Calculated properties

formula & symmetry & system & method & remark & volume [Å³/atom] & experimental value \\
\hline
ordered Cd$_2$Sn$_{0.5}$Si$_{0.5}$O$_4$ & P2/m & - & MACE-MPA-0 (machine-learned potential) & - & 12 & - \\
zincblende aluminium antimonide & - & biaxially strained by +3% in the (001) plane & SevenNet-0 (machine-learned potential) & - & 31 & unstrained AlSb (F-43m): volume 28.86 Å³/atom (diffraction) \\
LiCuS & P63/mmc & +2% biaxial strain in the (0001) plane & PBE+D3 & - & 15 & - \\
hausmannite (manganomanganic oxide) & - & - & SevenNet-0 (machine-learned potential) & not the ground state & 12 & volume 11.16 Å³/atom (diffraction) \\
ordered Ge$_{0.875}$Si$_{0.125}$ & Amm2 & - & DFT (PBEsol) & - & 22 & - \\
CdSnSb$_2$ & I-42d & biaxially strained by -0.75% in the (001) plane & PET-MAD-S 1.6 (machine-learned potential) & - & 35 & - \\
ordered Hf$_{0.25}$Zr$_{0.75}$S$_2$ & P1 & - & DFT (PBEsol) & - & 20 & - \\
rocksalt burnt lime & Fm-3m & - & DFT (r2SCAN) & - & 14 & volume 13.92 Å³/atom (300 K, diffraction) \\
TiTaSi4 & F222 & +3% uniaxial strain along [100] & DFT (PBEsol) & - & 14 & - \\
ordered Nb$_2$Sb$_{0.5}$As$_{0.5}$Bi & Pc & - & PET-OMat-S (machine-learned potential) & - & 22 & - \\
CsLiSnN$_2$ & P-4m2 & - & PET-OMat-S (machine-learned potential) & - & 20 & - \\
tetragonal rutile vanadium(IV) oxide & - & AFM stacking of FM (110) layers & WC & - & 10 & VO2 (P42/mnm): volume 9.77 Å³/atom (diffraction) \\